Calculated properties

compound; symmetry; functional; remark; result; experiment
brownmillerite-type Sr2Co2O5; Ima2; PBE+D3; -; "spin moment of Co 2.44 μB; spin moment of O 0.34 μB"; ordered moment 3.12 μB (for Co, give or take 0.13, the larger of two, on the octahedral site, at 10 K, by neutron diffraction, on a powder)
CoPt3; Pm-3m; LAK; -; "spin moment of Co 2.37 μB; spin moment of Pt 0.50 μB"; ordered moment 1.64 μB (Cu3Au type, for Co, atomically ordered), ordered moment 0.26 μB (for Pt, polarized neutron diffraction)
inverse spinel CoGa2O4; Imma; vdW-DF3-opt2; -; spin moment of Co 2.44 μB; -
α-Co2SiO4; -; r²SCAN0; -; spin moment of Co 2.66 μB; ordered moment 3.9 μB (for Co, 4.2 K, Co1 (4a) site, neutron diffraction)
CdCl2-type CoCl2; R-3m; PBE+D3; D3 may have made this false; spin moment of Co 2.49 μB; ordered moment 3.15 μB (for Co, 4.2 K)
ilmenite CoTiO3; -; BEEF-vdW; -; spin moment of Co 2.47 μB; ordered moment 3.08 μB (ilmenite, for Co, 1.5 K, neutron powder diffraction)
stannite Cu2CoSnS4; -; optB88-vdW; -; spin moment of Co 1.92 μB; -
L21 Co2MnGe; -; optB88-vdW; -; "spin moment of Co 1.02 μB; spin moment of Mn 2.98 μB"; ordered moment 0.93 μB (for Co, XMCD), ordered moment 3.25 μB (for Mn, XMCD)
YCo3B2; P6/mmm; r2SCAN; -; spin moment of Co 0.62 μB; -
monoclinic Na7Co2O6; C2/c; revPBE; -; "spin moment of Co 2.37 μB; spin moment of O 0.26 μB"; -
perovskite KCoF3; Pm-3m; B3LYP; -; spin moment of Co 2.63 μB; ordered moment 3.33 μB (powder, for Co, neutron diffraction)
CoP; Pnma; rVV10; -; spin moment of Co 0.00 μB; -